cubic Sc2Ru6B (Fm-3m); DFT (r2SCAN); lattice parameter a 7.997 Å; density ρ 9.184 g cm⁻³; nearest-neighbor distance averaged over all atoms 2.269 Å; mean bond length at the Sc site for 12-fold coordination 2.829 Å
Cs2InCl5 (I4mm), neutral Cl vacancy (1-fold site), 32-atom cell, from the pure elements; WC (remark: doubtful: it includes the strain energy of another functional's geometry); E_form 3.04 eV
tetragonal SnHg3S4 (I-42m), In(Sn) defect, 1 in 4; DFT (r2SCAN); lattice parameter a 6.041 Å; cell length c 12.08 Å; average distance from the dopant site to its 4 nearest neighbors 2.545 Å; per-atom volume change ΔV/V0 -0.835 %
(100) orthorhombic TiMo surface (Pmmn), 8.9 Å film; hybrid DFT (HSE06) (remark: doubtful: it includes the strain energy of another functional's geometry); surface formation energy 2.49 J m⁻²
Cs2KRhCl6 (Fm-3m), (110) surface, 11.2 Å film; DFT (LDA) (remark: doubtful: it includes the strain energy of another functional's geometry); surface formation energy 0.26 J m⁻²
In8P6AsSb (Pm), neutral As interstitial, 32-atom cell, from the pure elements; hybrid DFT (HSE06) (remark: doubtful: it includes the strain energy of another functional's geometry); E_form 3.33 eV
cubic Mg2Si; MS-PBEl; cell volume per atom 21.5 A^3/atom; vs experiment: volume 21.34 Å³/atom (diffraction)
rhombohedral Pt3Au (R-3m), Va(Au)⁰ defect, 36-atom cell; hybrid DFT (HSE06); electronic density of states near the Fermi level (within about 0.4 eV) 0.841 states/eV per atom
orthorhombic HfRuCoAl (Imm2); DFT (r2SCAN); bulk elastic modulus 203 GPa
Pt3Si (Pnma), Sn substituting for Si, 1 in 8; DFT-PBEsol; electronic density of states near the Fermi level (within about 0.4 eV) 0.311 states/eV per atom
AuSn (Pnma), (100) surface, 8.7 Å film; HISS; WF 4.50 eV
triclinic V3SnO8 (P1), Sb(V) defect (site 3 of 3), 1 in 9; hybrid DFT (HSE06); lattice parameter a 3.845 Å; lattice parameter b 6.417 Å; cell length c 6.551 Å; average distance from the dopant site to its 5 nearest neighbors 1.960 Å; per-atom volume change ΔV/V0 1.616 %
tetragonal TiTa4Mn5 (P4/mmm); WC; electronic density of states near the Fermi level (within about 0.2 eV) 0.612 states/eV per atom
(11-20) trigonal Pt3Pd2Zn4 surface (P-3m1), 8.5 Å film; HISS; WF 4.89 eV
(110) orthorhombic Sr2Ni3 surface (Cmce), 6.7 Å film; mBEEF (remark: doubtful: it includes the strain energy of another functional's geometry); surface formation energy 0.85 J m⁻²
ZrTiMn4, (10-10) film, about 12 Å thick; hybrid DFT (HSE06); electronic density of states near the Fermi level (within about 0.2 eV) 0.598 states/eV per atom
W3B (Cmcm), neutral H interstitial, 24-atom cell, B-rich; revTPSS (remark: doubtful: it includes the strain energy of another functional's geometry); E_form 0.16 eV
rhombohedral ScRh3Si7 (R-3c), Al(Si) defect (9-fold site), 1 in 28; optB88-vdW; electronic density of states near the Fermi level (within about 0.4 eV) 0.124 states/eV per atom
(110) tetragonal MgIr4 surface (I4/m), 8.6 Å film; r2SCAN+rVV10; surface formation energy 3.58 J m⁻²
(110) tetragonal IrRhGe4 surface (I41/amd), 8.3 Å film; rVV10; WF 4.81 eV
monoclinic Y2AuP2O (C2/m), F(O) defect, 1 in 6; DFT-PBEsol; electronic density of states near the Fermi level (within about 0.4 eV) 0.159 states/eV per atom
orthorhombic Ag3SiTe4 (Pmn21), Va(Ag)⁰ defect (site 1 of 2), 32-atom cell; hybrid DFT (HSE06); electronic density of states near the Fermi level (within about 0.4 eV) 0.488 states/eV per atom
hexagonal LaFI2 (P63/mmc); rev-vdW-DF2; hole eff. mass (directional harmonic avg.) 0.747 mₑ
α-UH2O4, N(O) defect (2-fold site), 1 in 24; BEEF-vdW (remark: doubtful: it includes the strain energy of another functional's geometry); substitution energy E_sub 5.55 eV
L12 TiIr3; r2SCAN+rVV10; electronic density of states near the Fermi level (within about 0.4 eV) 0.689 states/eV per atom
(100) tetragonal HoAu2 surface (I4/mmm), 3.7 Å film; DFT-PBEsol; surface formation energy 1.31 J m⁻²
Ti4MoRu3 (P4/mmm), neutral Ru-on-Ti antisite (next to 4 Mo and 4 Ru), 32-atom cell, from the pure elements; r2SCAN+rVV10; E_form 0.79 eV
trigonal TaNb6MoC4 (P3m1); PBEsol+DMFT; largest long-lived d-shell local moment in the paramagnetic state 0.104 μB; maximum instantaneous local moment of a d shell 1.746 μB
(11-20) rhombohedral Ag2Cu7 surface (R-3), 9.1 Å film; hybrid DFT (HSE06) (remark: doubtful: it includes the strain energy of another functional's geometry); surface formation energy 1.19 J m⁻²
rhombohedral Au4AgZn2Al (R-3m), Al(Ag)⁰ defect, 32-atom cell; DFT (r2SCAN); electronic density of states near the Fermi level (within about 0.4 eV) 0.248 states/eV per atom
beta-PbO2 (P42/mnm), Sr substituting for Pb, 1 in 8; DFT-PBEsol (remark: doubtful: the moment doesn't fit the electron count, so bands are partly filled on this k-mesh); M_tot per cell 1.299 μB; highest spin moment of any atom 0.196 μB
(100) tetragonal Ti5AlSn2 surface (I4/mcm), 10.5 Å film; hybrid DFT (HSE06); electronic density of states near the Fermi level (within about 0.2 eV) 0.910 states/eV per atom